transition-state theory with Eckart tunneling on r2SCAN-D4//ωB97X-D3(BJ) predicts that the gas-phase reaction HfCpCl3 + Si(OSiH3)3 → HfCpCl2 + SiCl(OSiH3)3 (second reactant: a molecular model of an E′ centre, which is a threefold Si with an unpaired electron; surface modeled: silica) (remark: not checked against measurements; overstated, as the saddle lies below the reactants; strong spin-orbit coupling is left out) has a log10 of the rate constant in cm³ molecule⁻¹ s⁻¹ (100 °C, high-pressure limit) of -19.1, a log10 of the rate constant in cm³ molecule⁻¹ s⁻¹ (200 °C, high-pressure limit) of -18.7, a log10 of the rate constant in cm³ molecule⁻¹ s⁻¹ (300 °C, high-pressure limit) of -18.5 and a log10 of the rate constant in cm³ molecule⁻¹ s⁻¹ (400 °C, high-pressure limit) of -18.2.
scalar-relativistic LDA gives a neutral Na atom interacting with a neutral K atom in vacuum (state: lowest found, energy reference: free atoms) (remark: not checked against measurements) an interaction energy (1.5 Å apart) of 9.132 eV, an interaction energy (1.6 Å apart) of 6.209 eV, an interaction energy (1.8 Å apart) of 2.912 eV, an interaction energy (2 Å apart) of 1.345 eV, an interaction energy (2.2 Å apart) of 0.509 eV and an interaction energy (2.4 Å apart) of -0.001 eV.
rev-vdW-DF2 gives the reaction TiCpCl* → Ti(Cp)* + Cl* on Al-terminated γ-TiAl(110) (remark: this method missed its lab check) an activation barrier from the adsorbed reactant of 0.45 eV.
r2SCAN gives La3V2N6 (space group I4/mmm) a lattice constant a of 3.899 Å and a lattice constant c of 20.020 Å. As measured, La3V2N6 (I4/mmm) has a = 3.905, c = 20.215 Å (diffraction).
PBEsol (partly with r2SCAN force constants) + T-matrix and Boltzmann transport gives a P dopant on a N site in wurtzite AlN (q = +1, S = 1/2, n<sub>def</sub> = 1 × 10²⁰ cm⁻³, no scattering by free electrons or holes) (remark: the same calculation in r2SCAN missed its lab check on dopants that give free carriers; the defect's scattering is probably a little low; leaves out scattering by the defect's spin or reorientation; sensitive to a small gap between the defect's levels) a lattice thermal conductivity at 300 K (perpendicular to c) of 94.2 W/(m K) and a lattice thermal conductivity at 300 K (along c) of 90.1 W/(m K).
r2SCAN gives an O atom (bonded to 1 Ga and 3 Zn; 2.95 Å from the defect) at interstitial H (charge +1; as a hydroxyl; nearest metals Ga at 2.5 Å, Zn at 2.7 Å, In at 2.9 Å, Ga at 3.0 Å and In at 3.0 Å) in underdense amorphous InGaZnO<sub>4</sub> of density 5.24 g/cm³ (remark: not checked against measurements; a learned potential made the glass; without the cell's charged background, about 0.2 eV higher per unit of positive charge; with the core hole its sign may differ) an initial-state O 1s binding-energy shift (relative to its element's mean in the defect-free film) of 0.46 eV and an initial-state O 1s binding-energy shift (relative to the same atom without the defect) of 0.14 eV.
CCSD(T)//ωB97X-D3(BJ) predicts that the gas-phase dissociative ionization e⁻ + GaH(OEt) → GaH⁺ + OEt + 2 e⁻ (remark: not checked against measurements; a structure keeps a stray imaginary mode) has a thermochemical threshold energy at 0 K of 10.85 eV.
LDA gives gadolinium-doped Hf<sub>0.5</sub>Zr<sub>0.5</sub>O<sub>2</sub> in the polar Pca2_1 phase, Gd on 6.25% of cation sites with compensating V_O on 1.56% of O sites (film orientation (111), biaxial strain +3%, alloy model: one Hf<sub>15</sub>Zr<sub>15</sub>Gd<sub>2</sub>O<sub>63</sub> SQS, domain state: single, tensor axes: 1 = long axis, 3 = P direction from the fluorite reference) (remark: not checked against measurements) an elastic constant C11 of 291 GPa, an elastic constant C22 of 357 GPa, an elastic constant C33 of 358 GPa, an elastic constant C23 of 106 GPa, an elastic constant C13 of 83 GPa and an elastic constant C12 of 100 GPa.
r2SCAN-D4//ωB97X-D3(BJ) predicts that the reactant-side complex (gas-phase protolysis, CuCl + HI → CuI + HCl) (multiplicity = 1) (remark: not checked against measurements) has an enthalpy at 298 K relative to the separated reactants of -113.4 kJ/mol.
r2SCAN ΔSCF on r2SCAN+rVV10 geometries gives a surface Hf atom (bonded to 6 O, and to O of the adsorbate; 1.8 Å below the adsorbate-free surface's top heavy atom) beside the adsorbed product of the step (O)2Hf(NEtMe)2* + H2O → (O)2Hf(NEtMe)(OH)* + HNEtMe (earlier: Hf(NEtMe)4 binds at O-H and loses NEtMe as HNEtMe, then the grafted group loses NEtMe as HNEtMe to another O-H) on hydroxylated (-111) face of monoclinic-phase HfO<sub>2</sub> bearing 2.3 terminal and 2.3 bridging OH groups per square nanometer (adsorption density 0.76 nm⁻²) (remark: its lab check passed, but had no case like this; its calibration, in a metal, may not carry over; the product may have lower forms; less sure for a transition metal in a compound) a core-level Hf 4f7/2 binding energy (from the vacuum level of the adsorbate-free surface, calibrated to one measured line) of 21.43 eV.
r2SCAN-D4/SMD//B3LYP-D4 gives the breaking of the Si-O bond in a cluster model of SiO<sub>2</sub>, Si(OH)<sub>3</sub>-OSi(OH)F<sub>2</sub>, on reaction with F⁻ in the aqueous phase (3 additional explicit water molecules, 1 M etchant, associative mechanism) (remark: this method missed its lab check) a Gibbs energy of the reactant complex relative to the separated reactants (25 °C) of -20.2 kJ/mol, a Gibbs energy of the first transition state relative to the separated reactants (Si-F forms, 25 °C) of 21.3 kJ/mol, a Gibbs energy of the intermediate relative to the separated reactants (adduct, 25 °C) of -7.6 kJ/mol, a Gibbs energy of the second transition state relative to the separated reactants (Si-O breaks, 25 °C) of 20.9 kJ/mol and a Gibbs energy of the product complex relative to the separated reactants (25 °C) of -9.7 kJ/mol.
PBEsol gives wurtzite-structure Al<sub>0.67</sub>Sc<sub>0.33</sub>N with 25% of its cation sites occupied by Ga (σ = 0, single SQS configuration, Al<sub>20</sub>Sc<sub>16</sub>Ga<sub>12</sub>N<sub>48</sub>) a longitudinal sound speed along c at open circuit of 7.76 km/s.
r2SCAN gives N_O in amorphous In-Ga-Zn-O (In:Ga:Zn = 2:1:2) (remark: a learned potential made the glass; not checked against measurements, and a related check on crystals missed; a single hole may be bound too weakly) a standard deviation over sites of the transition level (+1/0) of 0.38 eV, a standard deviation over sites of the transition level (0/-1) of 0.33 eV, a standard deviation over sites of the transition level above valence band (+1/0) of 0.41 eV and a standard deviation over sites of the transition level above valence band (0/-1) of 0.34 eV.
PBEsol gives strontium aluminum silicide (SrAlSi) (space group P-6m2, hexagonal) (after r2SCAN structural relaxation) a mean Fermi velocity of 6.07 ×10⁵ m/s.
PBE0-D3(BJ)//ωB97X-D3(BJ) predicts that the electron-attachment-induced fragmentation of vapor-phase SiCl<sub>2</sub> into SiCl⁻ and neutral Cl (remark: not checked against measurements) has a thermochemical threshold energy at 0 K of 3.10 eV.
r2SCAN+rVV10 with HSE06 band edges gives a Ti dopant on a Cd site in wurtzite CdS (space group P6<sub>3</sub>mc, hexagonal) (chemical potentials referenced to the elemental phases) (remark: not checked against measurements) a formation energy with Fermi level in mid gap of -1.35 eV and a most stable charge with Fermi level in mid gap of 2 e.
r2SCAN-D4//ωB97X-D3(BJ) predicts that the gas-phase dissociative ionization e⁻ + CF2=CFCH=CH2 → CH2CCFCF2 + H⁺ + 2 e⁻ (parent molecule: 1,1,2-trifluoro-1,3-butadiene) has a thermochemical threshold energy at 0 K of 17.81 eV.
transition-state theory on PBEsol gives a lone W adatom on the Mn-alloyed Ru(0001) surface, with Mn in 25% of top-layer sites (remark: not checked against measurements; the added element's arrangement is assumed) a rate per path of hopping in the easiest direction (25 °C) of 0.0020 s⁻¹, a rate per path of hopping in the easiest direction (100 °C) of 2.2 s⁻¹, a rate per path of hopping in the easiest direction (250 °C) of 6500 s⁻¹ and a rate per path of hopping in the easiest direction (400 °C) of 540000 s⁻¹.
HSE06 gives a N dopant on an O site in monoclinic ZrO<sub>2</sub> (space group P2<sub>1</sub>/c, monoclinic) (charge 0, spin 1/2, on the O site with 3 Zr at a mean 2.09 Å, about C1 symmetry, nucleus: N with 3 Zr at 2.12 to 2.20 Å, part of the defect and with the most spin) (remark: this charge is never the stable one) a principal ¹⁴N hyperfine value (smallest in size) of -20.0 MHz, a principal ¹⁴N hyperfine value (middle in size) of -20.7 MHz, a principal ¹⁴N hyperfine value (largest in size) of 87.4 MHz and a core-polarization part of the isotropic ¹⁴N hyperfine coupling of -36.5 MHz.
ωB97M-V//PBE0-D3(BJ) predicts that the gas-phase reaction AlMe2Cl(thf) → AlMe2Cl + THF (thf: tetrahydrofuran) (remark: this method missed its lab check) has a bond dissociation enthalpy at 298 K of 116.2 kJ/mol, a Gibbs energy of reaction at 298 K and 1 bar of 63 kJ/mol, a Gibbs energy of reaction at 500 K and 1 bar of 27 kJ/mol and a Gibbs energy of reaction at 700 K and 1 bar of -8 kJ/mol.
r2SCAN ΔSCF gives a Ga atom (with a share of the trapped electrons; neighbours O at 1.86, 1.89 and 1.90 Å; nearest metal In at 2.59 Å; 1.49 Å from the defect) at an O vacancy (charge 0; the missing O was bonded to 2 In and 1 Ga; nearest metals Ga at 1.5 Å, In at 1.8 Å, Zn at 3.2 Å, In at 3.3 Å and Zn at 3.4 Å) in a-InGaZnO (In:Ga:Zn = 5:1:6) (remark: not checked against measurements; a learned potential made the glass; includes a lasting rearrangement of the glass) a core-level Ga 2p binding-energy shift (relative to its element's mean in the defect-free film) of -0.43 eV.
r2SCAN-D4//ωB97X-D3(BJ) gives the reaction C<sub>2</sub>F<sub>5</sub>Br(g) → CF<sub>2</sub>BrCF<sub>2</sub>(g) + F(g) (parent molecule: bromopentafluoroethane) (remark: not checked against measurements) a bond dissociation energy at 0 K of 5.09 eV.
r2SCAN + Boltzmann transport with a constant mean free path gives Lu2Ni12As7 (space group P-6) (r2SCAN structure) (remark: this method missed its lab check; so anisotropic that a polycrystal's value can lie far from the mean) an ordinary weak-field Hall coefficient at 295 K (negative if electron-like) (field along a) of 5.08 ×10⁻¹⁰ m³/C, an ordinary weak-field Hall coefficient at 295 K (negative if electron-like) (field along c) of 16.2 ×10⁻¹⁰ m³/C and an ordinary weak-field Hall coefficient at 295 K (negative if electron-like) (averaged over directions) of 8.80 ×10⁻¹⁰ m³/C.
r2SCAN ΔSCF on HSE06 geometries predicts that a Si atom (bonded to 1 H at 1.50 Å and 3 Si at 2.36 to 2.40 Å; bonded to the added H; 2.4 Å into the Si from the interface) at a Si vacancy with added 2 H (charge +1; spin moment 1 μB; 3.8 Å into the Si from the interface) in a stack of Si(001)–Si<sub>3</sub>N<sub>4</sub> interface (remark: atoms' shifts narrowly missed their lab check; one small model of the interface; the mean of any spin-split line; the frozen core made Si's shifts 12% too large in test molecules) has a core-level Si 2p binding-energy shift (relative to the mean line inside the Si without the defect) of 0.30 eV.